r2SCAN+rVV10 gives MoOCl4 in I4 a V/N of 23.0 Å3/atom. PBEsol+DMFT gives intermetallic ZrRh$_5$ in P2/m a largest long-lived d-shell local moment in the paramagnetic state of 0.131 μB, a highest instantaneous on-site magnetic moment of the d electrons of 1.285 μB and a mass enhancement m*/m of 1.200. PET-OMAD-S (machine-learned potential) gives Ba$_2$AsCl in R-3m (remark: without LO-TO splitting) a highest-frequency Γ mode without LO–TO splitting of 145 cm⁻¹. HSE gives Ba₂LaRuO₆ in No. 2 (+1% biaxial strain in the (100) plane) (remark: not the ground state) a net magnetization of 0.30 Bohr magnetons per atom. SevenNet-l3i5 (machine-learned potential) gives lithium ruthenium fluoride (LiRuF$_6$) in R-3 a V/N of 14.8 Å3/atom. DFT-LDA predicts that MoSi2 in P4/mmm has a min. optical phonon freq. at Γ (imag. as negative) of 215.8 cm⁻¹. r²SCAN gives intermetallic LaGa$_6$Zn in P4/mmm a phonon-limited basal-plane resistivity at 300 K of 12.30 μΩ-cm, a c-axis ρ$_e$-ph at 300 K of 57.92 μΩ-cm, a λ$_{ep}$ of 0.494 and a mean free path of electrons at 300 K of 8.701 nm. r²SCAN gives cesium rubidium rhodium chloride (Cs$_2$RbRhCl$_6$) in Fm-3m a min. optical phonon freq. at Γ (imag. as negative) of 10.27 cm⁻¹, a relative permittivity ε$_r$ (electronic contribution, averaged over directions) of 2.916, a polarization-averaged long-wavelength refractive index of 1.708 and a Δn (n$_e$ − n$_o$) of 0.000. HSE gives BeMgZn2Te4 in P-42m a V/N of 28.3 Å3/atom. r²SCAN predicts that Hf2Zr2N3 in I4/mmm (on the lattice of Hf2Nb2N3) has a resistivity ρ at 300 K of 37.1 μΩ-cm. GGA-PBEsol gives intermetallic Rh$_5$Ru in P4/mmm (remark: without LO-TO splitting) a highest-frequency Γ mode without LO–TO splitting of 243 cm⁻¹. r2SCAN+rVV10 gives NaAlGeO$_4$ in I-4 a formation energy per atom of -2.44 eV/atom. HSE predicts that titanium palladium germanide (TiPdGe) in P-62m (uniaxial [11-20] strain of -0.5%) has a V/N of 15.4 Å3/atom. Experimentally, unstrained TiPdGe (P-62m) has a volume of 15.52 Å³/atom (293 K, diffraction). r2SCAN+D3(BJ)-ATM gives Sb$_2$S$_5$ in C2/c a formation energy per atom of -0.05 eV/atom. r²SCAN gives potassium calcium tin sulfide (K$_2$CaSn$_2$S$_4$) in C2/m (under biaxial strain of +3.6% in the (100) plane) a V/N of 31.7 Å3/atom. GGA-PBEsol gives yttrium scandium indium nitride (YSc$_2$InN$_4$) in Pmmm a m$_e$* of 0.27 m_0. GGA-PBEsol predicts that lanthanum yttrium iron silicide (La$_2$YFe$_3$Si$_6$) in C2/m has a theoretical bandgap of 0.00 eV. r²SCAN gives magnesium palladium antimonide (Mg$_2$Pd$_3$Sb) in P-3m1 a formation energy per atom of -0.65 eV/atom. r²SCAN gives Cs$_3$PS$_3$ in R3m (uniaxial [1-100] strain of +0.75%) (remark: without LO-TO splitting) a highest-frequency Γ mode without LO–TO splitting of 446 cm⁻¹. DFT-LDA gives WMoIrPt in Pmmm a mean density of states in a window of roughly ±0.2 eV centred on E$_F$ of 0.608 states/eV per atom and an average Fermi velocity of 4.915 10⁵ m/s. rev-vdW-DF2 predicts that Ba$_2$NF in R-3m (under 6 GPa pressure) has a theoretical min. direct gap of 0.692 eV. DFT-LDA gives hafnium niobium carbide (HfNb$_3$C$_4$) in Pm-3m a V/N of 11.1 Å3/atom. GFN1-xTB (tight binding) predicts that GeSiC$_2$ in P-6m2 (under 3 GPa pressure) has a theoretical min. direct gap of 2.137 eV. HSE predicts that ZrSiC$_2$ in P6$_3$mc has a lattice constant a of 3.302 Å, a c-axis lattice parameter of 11.21 Å, a crystal density of 4.498 g cm⁻³, an average nearest-neighbour interatomic distance of 1.970 Å, a shortest bond length from C to its first coordination sphere of 1.890 Å and a longest C–neighbour distance in the first coordination sphere of 2.110 Å.